Simulation summary

crystal & space group & system & method & remark & result & measured \\
\hline
WPt6Au & P4/mmm & neutral W-on-Au antisite, 32-atom cell & HSE & - & density of states within about 0.4 eV of the Fermi energy 0.463 states/eV per atom & - \\
monoclinic FeCo2InN & P2/m, No. 10 & - & GGA-PBEsol & - & density of states within about 0.4 eV of the Fermi energy 1.004 states/eV per atom; spin polarisation in the vicinity of the Fermi level -30.77 %; maximum site-projected spin moment 1.526 Bohr magnetons & - \\
tetragonal La2PdCu3Ge4 & P-4m2, No. 115 & neutral copper vacancy defect (5-fold site), periodic cell with 30 atoms & GGA-PBEsol & - & density of states within about 0.4 eV of the Fermi energy 0.466 states/eV per atom & - \\
rhombohedral LaYS2 & R-3m, No. 166 & (11-20) face, 7.9 Å slab & GGA-PBEsol & - & WF 2.54 eV & - \\
rhombohedral HfSnTaSe6 & R3, No. 146 & - & r²SCAN+D3(BJ) & - & theoretical density 6.953 g cm⁻³; nearest-neighbor distance averaged over all atoms 2.616 Å; lattice parameter a 6.555 Å; c-axis lattice parameter 18.33 Å; average distance between Hf and its 6 nearest neighbours 2.665 Å; average distance between Sn and its 6 nearest neighbours 2.763 Å & - \\
Sr2SnO4 & Cmce & Rb substituting for Sr, 1 in 8 & HSE & - & calculated maximum bandgap in the neighbourhood of the Fermi energy 2.203 eV; calculated energy of the lowest unoccupied state relative to the highest occupied state 2.203 eV; cell spin magnetic moment 1 Bohr magnetons; maximum site-projected spin moment 0.633 Bohr magnetons & undoped Sr2SnO4 (Cmce): optical gap 4.6 eV (roughly, at an unstated temperature, by optical absorption) \\
tetragonal NbMo8 & I4/mmm, No. 139 & (110) face, 13.3 Å slab & HSE & doubtful: it includes the strain energy of another functional's geometry & surface formation energy 3.27 J m⁻² & - \\
monoclinic LiAlSi2O6 & C2/c, No. 15 & (001) face, 7.4 Å slab & HSE & - & surface formation energy 1.51 J m⁻² & - \\
monoclinic ZrTiS4 & P2/m, No. 10 & ultrathin sheet, 2-layer & HSE06+D3 & - & VBM depth below vacuum 6.67 eV & - \\
orthorhombic ZrMoSi & Pnma, No. 62 & (010) face, 3.5 Å slab & vdW-DF-C09 & doubtful: it includes the strain energy of another functional's geometry & surface formation energy 2.80 J m⁻² & - \\
tetragonal Al3AsSb2 & I-4m2, No. 119 & - & mBJ & - & calculated maximum bandgap in the neighbourhood of the Fermi energy 1.589 eV; calculated energy of the lowest unoccupied state relative to the highest occupied state 1.589 eV & - \\
rhombohedral KPrTe2 & R-3m, No. 166 & - & r²SCAN & - & mean atomic volume 38.2 A^3/atom & volume 37.21 Å³/atom (diffraction) \\